Computed values

PET-MAD-S 1.6 (machine-learned potential) predicts that Mo4Ag (Fmmm) (uniaxial strain ε = +1.5% along [010]) has an elastic strain energy of 2.203 meV per atom and an axial stress under uniaxial loading (tensile positive) of 2.987 GPa.
RPBE gives ScInO3 (R3c) (+0.5% biaxial strain parallel to (10-10)) an elastic strain energy of 0.470 meV per atom and an avg. in-plane stress (+ = tension) of 1.140 GPa.
DFT (LDA) gives LaIn3 (Pm-3m) (remark: doubtful) a Fermi-surface average of vF of 5.800 10⁵ m/s.
DFT (r2SCAN) gives a nanosheet of carbon (C) (in-plane strain: +1.6%, biaxial) an elastic strain energy of 16.94 meV per atom and a mean in-plane 2D stress (positive = tensile) of 6.369 N/m.
DFT (PBEsol) gives V2Nb3Ta2C7 (R3m) (uniaxial strain ε = -1% along [0001]) an electronic DOS in a window of about ±0.4 eV centered on the Fermi energy of 0.408 states/eV per atom, an elastic strain energy of 1.295 meV per atom and an axial stress under uniaxial loading (tensile positive) of -4.173 GPa.
SevenNet-l3i5 (machine-learned potential) predicts that In8N7Sb (Cm) (remark: without LO-TO splitting) has a highest-frequency Γ mode without LO–TO splitting of 507 cm^-1.
GFN1-xTB (tight binding) gives MoSSe (P-6m2) (+1% biaxial strain parallel to (0001)) (remark: doubtful: it relaxed to a cell whose proportions differ from the given one's by over 8%) a volume of 19.3 A^3/atom.
WC gives Fe3Co5 (Pm) a magnetic moment of 1.97 μB/atom.
r2SCAN0 gives nickel phosphorus trisulfide (NiPS3) (C2/m) (+1.5% biaxial strain parallel to (001)) a calculated E_gap of 4.05 eV. Experiment gives unstrained NiPS3 (monoclinic, C2/m) an optical gap of 1.6 eV.
DFT (PBE) gives B3Al3As3Bi2Sb (Cm) a ρ of 5.505 g/cc, an average nearest-neighbor distance of 2.262 Å, a unit-cell parameter a of 6.828 Å, a b lattice parameter of 11.83 Å, a cell parameter along the c axis of 6.941 Å and a cell angle beta (conventional cell) of 109.1 deg.
DFT (PBE) predicts that platinum silicide (PtSi) (Pm-3m) (using the CoSi cell parameters) has an electronic DOS in a window of about ±0.2 eV centered on the Fermi energy of 0.213 states/eV per atom and a Fermi-surface average of vF of 11.84 10⁵ m/s.
GLLB-SC gives vacancy-ordered double perovskite cesium tellurium chloride (Fm-3m) ((001) in-plane biaxial strain of +2%, no out-of-plane cell relaxation) (remark: doubtful) a harmonic average of the effective mass of holes over crystal directions of 2.951 m_0.
rSCAN predicts that HfZr2O6 (P-3m1) has a volume of 10.8 A^3/atom.
DFT (r2SCAN) gives NiAs-type cobalt arsenide a volume of 13.4 A^3/atom. Experiment gives CoAs (Cmcm) a volume of 13.43 Å³/atom (diffraction).
DFT (LDA) predicts that ordered Sc0.8Al0.2N (C2/m) has a formation energy from the elements of -2.12 eV/atom.
optB88-vdW gives YScGaN3 (Imm2) a volume of 12.2 A^3/atom.
PBE+D3 predicts that demicheleite-(I) (bismuth sulfoiodide) (uniaxial strain ε = +1.5% along [010]) has a calculated E_gap of 1.62 eV. Experimentally, unstrained BiSI (Pnma) has a band gap of 1.5 eV (powder, room-temperature diffuse reflectance).
DFT (PBE) gives Li2PdAu (Fm-3m) an electronic DOS in a window of about ±0.2 eV centered on the Fermi energy of 0.248 states/eV per atom and a Fermi-surface average of vF of 9.720 10⁵ m/s.
DFT (LDA) predicts that a nanosheet of ordered Hf0.5Zr0.5Se2 (uniaxial Δa/a0 = +3%, with a the shortest lattice vector) has an average electron effective mass of 0.29 m_0.
HSE03 predicts that Ti3Pt3Ge2Si (C222) has a calculated E_gap of 1.45 eV.
PET-MAD-S 1.6 (machine-learned potential) gives IrCoNiSi6 (I4mm) (-1.5% biaxial strain parallel to (001)) an elastic strain energy of 3.210 meV per atom and an avg. in-plane stress (+ = tension) of -2.479 GPa.
DFT (PBEsol) predicts that smithsonite (zinc carbonate) (pressure: 20 GPa) (remark: without LO-TO splitting) has a highest-frequency Γ mode without LO–TO splitting of 1489 cm^-1. Measurements on ZnCO3 (R-3c) at ambient pressure find a highest zone-centre phonon of 1408 cm⁻¹ (powder, Raman).
GFN1-xTB (tight binding) gives Ga3AlAs3Sb (Cm) (-0.8% uniaxial strain along [001]) a volume of 24.5 A^3/atom.
DFT (PBEsol) gives ordered In0.6Ga0.4Sb (R3m) (-1.5% biaxial strain parallel to (0001)) a volume of 31.5 A^3/atom.
DFT (r2SCAN) predicts that Ba2ZrTiO6 (P4/mmm) (uniaxially strained by +2% along [001], zero transverse strain) has an elastic strain energy of 4.629 meV per atom and an axial stress under uniaxial loading (tensile positive) of 5.681 GPa.
DFT (r2SCAN) gives Na3SbAs2Cl2 (Fmm2) (at 1.5 GPa) an electronic DOS in a window of about ±0.2 eV centered on the Fermi energy of 0.322 states/eV per atom.
DFT (PBEsol) gives GaYN2 (P-6m2) a volume of 14.3 A^3/atom.
HSE06+D3(BJ) predicts that Cu2InGaO4 (P-3m1) has a calculated Eg (direct) of 3.015 eV.
DFT (PBEsol) predicts that cubic cesium iodide has a compression modulus of 13 GPa. Measurements on it find a bulk modulus of 12.4 GPa (298 K, adiabatic).
PBE+D3(BJ) predicts that Mo4SSe7 (Cm) (+0.8% uniaxial strain along [010]) has a unit-cell parameter a of 25.91 Å, a b lattice parameter of 3.288 Å, a cell parameter along the c axis of 5.637 Å, a ρ of 6.863 g/cc, an average nearest-neighbor distance of 2.494 Å and a shortest S–X distance (X in the first shell) of 2.400 Å.
DFT (PBE) gives TaVO4 (Cmmm) an electronic DOS in a window of about ±0.2 eV centered on the Fermi energy of 0.515 states/eV per atom, a spin polarization P close to the Fermi level of 94.61 % and a maximum local spin moment of 1.755 Bohr magnetons.
DFT (PBEsol) predicts that ordered Hf0.5Zr0.5Si (Pmm2) (using the HfTiSi2 cell parameters) has an electronic DOS in a window of about ±0.4 eV centered on the Fermi energy of 0.364 states/eV per atom.